MACE-MPA-0 (machine-learned potential) gives cobalt (Co) (space group Fm$\bar{3}$m, cubic) (+1.5% uniaxial deformation along [111]) a mean atomic volume of 11 Å³ per atom. In experiments on unstrained Co (Fm-3m), the volume is 11.17 Å³/atom (diffraction).
r²SCAN predicts that Zn₃SSeTe (space group No. 44) has a mean atomic volume of 23 Å³ per atom.
PBEsol gives WTiO4 (space group Cmmm) a unit cell dimension a of 6.630 Å, a unit-cell parameter b of 6.857 Å, a unit-cell edge length c of 2.839 Å, a mass per unit volume of 7.610 g/cm³, a nearest-neighbor distance averaged over all atoms of 1.970 Å and a minimum distance from W to its nearest neighbors of 1.953 Å.
r²SCAN predicts that SrAl$_2$HfO$_6$ (space group R32, rhombohedral) (at 16 gigapascals) has a unit cell dimension a of 5.145 Å, a unit-cell edge length c of 12.39 Å, a mass per unit volume of 7.299 g/cm³, a nearest-neighbor distance averaged over all atoms of 1.912 Å, a minimum distance from Al to its nearest neighbors of 1.815 Å and a distance from Al to its farthest first-shell neighbor of 1.898 Å.
PBEsol predicts that Fe2CoNi2 (space group R-3m) (+0.75% biaxial strain in the (0001) plane) has a magnetic moment per atom of 1.6 μB per atom.
PBEsol predicts that wurtzite ZnS (space group P63mc) (-0.8% biaxial strain in the (0001) plane) has a strain along the (0001) plane normal of 0.522 %.
PET-MAD-S 1.6+D3(BJ) (machine-learned potential) predicts that Cd2Hg2SeTe3 (space group Cm) has a bulk modulus B$_0$ of 42 GPa.
revPBE gives Cd$_2$Zn$_2$S$_3$Se (space group P3m1, trigonal) (at the lattice parameters of Mg$_2$Zn$_2$S$_3$Se) a calculated electronic band gap of 1.4 eV.
r²SCAN predicts that ordered Ta$_{0.5}$Nb$_{0.5}$ (space group P2$_1$/m, monoclinic) has a density of states within about 0.2 eV of the Fermi energy of 1.276 states/eV per atom and an average Fermi velocity of 4.425 10⁵ m/s.
PBE+D3(BJ) predicts that germanium disulfide (GeS$_2$) (space group P4$_2$/nmc, tetragonal) (ε$_{biax}$ = -4.5% in the (001) plane, all other strains zero) (remark: without LO-TO splitting) has a highest optical phonon frequency at Γ of 482 cm⁻¹.
r²SCAN gives Be$_2$ZnCl$_6$ (space group C222, orthorhombic) a conduction-band effective mass of 0.69 m₀.
LAK predicts that ZrO2 (space group Pca21) (+2% biaxial strain in the (001) plane) has a m$_h$* (harmonic average over directions) of 2.106 m₀, a ΔE vs. the undeformed cell of 9.129 meV/atom and a direction-averaged in-plane stress σ$_{ip}$ (positive for tension) of 6.190 GPa.